Formula	Symmetry	Case	Method	Remark	top zone-centre optical mode [cm^-1]	lab value
tetragonal Nb2Co	I4/mcm, #140	ε_biax = -1.5% in the (110) plane	r2SCAN	without LO-TO splitting	329	-
hexagonal LaZnSi	P-6m2, #187	ε_biax = +1% in the (0001) plane	HSE06	without LO-TO splitting	307	-
orthorhombic TiPTe	Immm, #71	-	r2SCAN	without LO-TO splitting	320	-
rhombohedral ordered Sn0.125Ge0.875	R3, #146	-	r2SCAN	without LO-TO splitting	256	Sn0.125Ge0.875 (alloy, diamond cubic, biaxially strained, Fd-3m): highest zone-centre phonon = 295 cm⁻¹ (film, 125 K, Raman spectroscopy)
cubic MgHfPtZn	F-43m, #216	ε_biax = +0.75% in the (001) plane	MACE-MPA-0 (machine-learned potential)	without LO-TO splitting	257	-
orthorhombic ZnZrO3	Pnma, #62	-	r2SCAN	without LO-TO splitting	727	-
L12 Ni3Mn	Pm-3m	-	PBEsol	without LO-TO splitting	300	-
monoclinic ordered Mg0.25Zn0.75Te	Pm, #6	-	r2SCAN	without LO-TO splitting	270	-
TaNi4	I4/m	-	r2SCAN	without LO-TO splitting	250	-
W2IrRh	Pmm2	-	PET-OMat-S (machine-learned potential)	without LO-TO splitting	203	-
hexagonal Pd3Cu2In	P-6m2, #187	-	PET-OMat-S (machine-learned potential)	without LO-TO splitting	222	-
tetragonal CuAl2AsS2	I-4m2, #119	-	r2SCAN	without LO-TO splitting	457	-
rhombohedral GaBP2	R3m, #160	ε_biax = +3% in the (0001) plane	r2SCAN	without LO-TO splitting	727	-
AlGeP	P3m1	-	HSE06	without LO-TO splitting	445	-
cubic W3Rh	Pm-3n, #223	-	SevenNet-0 (machine-learned potential)	without LO-TO splitting	226	-
orthorhombic CaMgSeS	Amm2, #38	ε_[010] = -2.4%, uniaxial	MACE-MPA-0 (machine-learned potential)	without LO-TO splitting	322	-